Task: estimate the r2SCAN meta-GGA result for Ni3RhAl4 (space group P4/mmm).
Answer: root mean square atomic displacement (Ni, ∥ c, 298 K) 0.076 Å, root mean square atomic displacement (Ni, ⊥ c, 298 K) 0.080 Å, root mean square atomic displacement (Rh, ∥ c, 298 K) 0.064 Å, root mean square atomic displacement (Rh, ⊥ c, 298 K) 0.055 Å, root mean square atomic displacement (Al, ∥ c, 298 K) 0.068 Å and root mean square atomic displacement (Al, ⊥ c, 298 K) 0.070 Å

Q: What does r2SCAN meta-GGA give for AsMn3 (space group Cmcm)?
A: The volume is 15.3 A^3/atom.

Q: What does r2SCAN meta-GGA give for CaMo2O7 (space group P21) (remark: signs depend on the cell's orientation)?
A: The electro-optic coefficient r61 is 1.18 pm/V, the electro-optic coefficient r43 is -0.85 pm/V, the electro-optic coefficient r12 is 0.72 pm/V, the electro-optic coefficient r63 is 0.50 pm/V, the electro-optic coefficient r22 is 0.50 pm/V and the electro-optic coefficient r41 is -0.49 pm/V.

Task: estimate the HSE06 + SOC result for holes in Cd4SeS3 (space group R3m).
Answer: absolute Seebeck coefficient S(T = 900 K) at doping level N = 1e+18 cm⁻³ 600 uV/K, absolute Seebeck coefficient S(T = 900 K) at doping level N = 1e+19 cm⁻³ 404 uV/K, absolute Seebeck coefficient S(T = 900 K) at doping level N = 1e+20 cm⁻³ 219 uV/K and absolute Seebeck coefficient S(T = 900 K) at doping level N = 1e+21 cm⁻³ 96 uV/K

Task: estimate the r2SCAN meta-GGA result for La2NiGa10 (space group I4/mmm).
Answer: critical temperature for superconductivity with Coulomb parameter μ* = 0.10 0.00 K and critical temperature for superconductivity with Coulomb parameter μ* = 0.16 0.00 K

Task: estimate the r2SCAN meta-GGA result for B4F2Gd4O11 (space group C2/c).
Answer: Gd RMS displacement per axis at 0 K 0.031 Å, B RMS displacement per axis at 0 K 0.050 Å, O RMS displacement per axis at 0 K 0.053 Å and F RMS displacement per axis at 0 K 0.065 Å

Task: estimate the HSE06 hybrid DFT result for Ag3CoF6 (space group P21/c).
Answer: high-frequency dielectric constant 3.13, refractive index n 1.77, birefringence 0.061, reflectance in the transparent region below the gap 0.077 and optical polarizability 13.5 Å³ per formula unit

Task: estimate the HSE06 + SOC result for holes in O12S3Y2 (space group R-3c) (remark: The holes are so heavy that they may hop rather than move in bands, which the calculation assumes).
Answer: absolute Seebeck coefficient S(T = 600 K) at doping level N = 1e+18 cm⁻³ 821 uV/K, absolute Seebeck coefficient S(T = 600 K) at doping level N = 1e+19 cm⁻³ 623 uV/K, absolute Seebeck coefficient S(T = 600 K) at doping level N = 1e+20 cm⁻³ 425 uV/K and absolute Seebeck coefficient S(T = 600 K) at doping level N = 1e+21 cm⁻³ 228 uV/K

Task: estimate the HSE06 + SOC result for electrons in Ba2Mg2P3 (space group C2/m).
Answer: absolute Seebeck coefficient S(T = 600 K) at doping level N = 1e+18 cm⁻³ -595 uV/K, absolute Seebeck coefficient S(T = 600 K) at doping level N = 1e+19 cm⁻³ -397 uV/K, absolute Seebeck coefficient S(T = 600 K) at doping level N = 1e+20 cm⁻³ -200 uV/K and absolute Seebeck coefficient S(T = 600 K) at doping level N = 1e+21 cm⁻³ -36 uV/K

Q: What does r2SCAN meta-GGA give for NaNd2O6Os (space group P21/c)?
A: The volume is 13.0 A^3/atom.
As measured, it has a volume of 12.94 Å³/atom (294 K, diffraction).

Q: What does r2SCAN meta-GGA give for BaCu3O4 (space group Cmmm)?
A: The constant-volume specific heat capacity at 298 K is 0.423 J g⁻¹ K⁻¹.

Q: What does r²SCAN + SOC give for holes in CsMgI3 (space group P63/mmc)?
A: The absolute Seebeck coefficient S(T = 900 K) at doping level N = 1e+18 cm⁻³ is 771 uV/K, the absolute Seebeck coefficient S(T = 900 K) at doping level N = 1e+19 cm⁻³ is 572 uV/K, the absolute Seebeck coefficient S(T = 900 K) at doping level N = 1e+20 cm⁻³ is 376 uV/K and the absolute Seebeck coefficient S(T = 900 K) at doping level N = 1e+21 cm⁻³ is 190 uV/K.

Q: What does HSE06 + SOC give for holes in BiTe2 (space group C2/m)?
A: The absolute Seebeck coefficient S(T = 900 K) at doping level N = 1e+18 cm⁻³ is 8 uV/K, the absolute Seebeck coefficient S(T = 900 K) at doping level N = 1e+19 cm⁻³ is 81 uV/K, the absolute Seebeck coefficient S(T = 900 K) at doping level N = 1e+20 cm⁻³ is 210 uV/K and the absolute Seebeck coefficient S(T = 900 K) at doping level N = 1e+21 cm⁻³ is 93 uV/K.

Q: What does r2SCAN meta-GGA give for Cu2S3Te (space group Cc) (remark: signs depend on the cell's orientation)?
A: The electro-optic coefficient r53 is -1.89 pm/V, the electro-optic coefficient r23 is 0.89 pm/V, the electro-optic coefficient r13 is -0.48 pm/V and the electro-optic coefficient r51 is -0.06 pm/V.

Q: What does r²SCAN+rVV10 give for GeRhTe3 (space group R-3) (at 600 kelvin)?
A: The frequency below which phonons contribute 50% of κL is 32 cm⁻¹ and the frequency below which phonons contribute 90% of κL is 69 cm⁻¹.

Task: estimate the r2SCAN meta-GGA result for takedaite (B2Ca3O6) (at 300 kelvin).
Answer: third-order anharmonic force in classically sampled thermal configurations as a percent of the harmonic force 14, four-phonon share of heat-carrying phonon scattering in per cent 22 and percentage contribution of tunneling to thermal conductivity 38